PBEsol gives monoclinic tungstia (space group P2$_{1}$/c) a volume per atom of 14 Å³ per atom. In the lab, it shows a volume of 13.24 Å³/atom (diffraction). RPBE+D3 predicts that 4H-carborundum has a volume per atom of 10 Å³ per atom. In the lab, SiC (R3m) shows a volume of 10.33 Å³/atom (diffraction).